DFT results

HSE06 run on Zn2NBr [Pna21], C substituting for N, 1 in 8 finished: computed widest DOS gap near the Fermi level EF = 2.052 eV, computed energy of the lowest unoccupied state relative to the highest occupied state = 2.052 eV, total magnetic moment per cell = 1 μB, maximum local spin moment = 0.359 μB [experiment: undoped Zn2NBr (Pna21): band gap 3.28 eV]
r2SCAN run on luzonite Cu₃AsS₄, magnesium incorporated on the copper sublattice (MgCu) (site 1 of 2), 1 out of 15 finished: near-Fermi-level density of states (DOS, window half-width ≈ 0.4 eV) = 0.220 states/eV per atom
vdW-DF2 run on BaCu2SnSe4 [Ama2], V substituting for Sn, 1 in 4 (remark: doubtful: it includes the strain energy of another functional's geometry) finished: ΔE_sub = -0.8 eV
LAK run on InB4PSb4 [I-4], neutral Sb interstitial, 30-atom cell, from the pure elements (remark: doubtful: it includes the strain energy of another functional's geometry) finished: energy of formation = 6.4 eV
r2SCAN run on Ca₃LaY₃Te₈ [R-3m, no. 166] finished: near-Fermi-level density of states (DOS, window half-width ≈ 0.4 eV) = 0.329 states/eV per atom
r2SCAN run on TaCu₂Al [P4mm, no. 99] finished: near-Fermi-level density of states (DOS, window half-width ≈ 0.4 eV) = 0.360 states/eV per atom
r2SCAN+SOC run on Ti₃HfCN₃ [Pm-3m, no. 221], zirconium incorporated on the hafnium sublattice (ZrHf), 1 out of 4 finished: near-Fermi-level density of states (DOS, window half-width ≈ 0.4 eV) = 0.373 states/eV per atom
PBEsol run on LaHg2Zn [Fm-3m], Sn substituting for Zn, 1 in 8 (remark: doubtful) finished: ΔE_sub = -0.5 eV